Simulation summary

GGA-PBEsol gives Al3PAs2 (space group P3m1) a cell volume per atom of 22.1 Å3/atom.
r2SCAN meta-GGA predicts that tantalum(V) nitride (space group Cmcm) has a calculated energy band gap of 1.58 eV.
AM05 predicts that PdK2F3Br (space group Amm2) has a formation energy of -2.01 eV atom⁻¹.
HSE06 hybrid DFT gives Ti6Zn2C (space group P-62m) (remark: without LO-TO splitting) a highest-frequency Γ mode without LO–TO splitting of 627 1/cm.
r2SCAN+SOC gives CsLuO2 (space group P63/mmc) a calculated energy band gap of 2.92 eV.
GGA-PBEsol gives Pd2P4S5O7 (space group P1) (remark: doubtful) a conduction-band effective mass of 2.66 m_e.
SevenNet-0+D3(BJ) (machine-learned potential) gives Zn3CdGeO6 (space group R3m) a formation energy of -1.32 eV atom⁻¹.
r2SCAN meta-GGA gives Pt3SrSi2 (space group P6/mmm) (remark: doubtful) a N(E) within ~0.2 eV of EF of 0.493 states/eV per atom.
Experimentally, unstrained BaBr2 (Pnma) has a volume of 33.90 Å³/atom (diffraction). PET-OMat-S+D3(BJ) (machine-learned potential) gives hexagonal barium bromide (space group P-62m) (-1.5% strain applied along the [1-100] axis) a cell volume per atom of 33.7 Å3/atom.
r2SCAN+rVV10 predicts that VSTe (space group P3m1) has a cell volume per atom of 22.6 Å3/atom.
rVV10 predicts that Sb2O2Se (space group P21/m) has a hole eff. mass (directional harmonic avg.) of 1.578 m_e and a highest Gamma-point phonon wavenumber of the calculated cell of 561.5 1/cm.
PET-MAD-S 1.6 (machine-learned potential) gives antiperovskite AuCa3N (-1.2% strain applied along the [001] axis) a lowest optical phonon frequency at Γ (imaginary shown as negative) of 68.95 1/cm.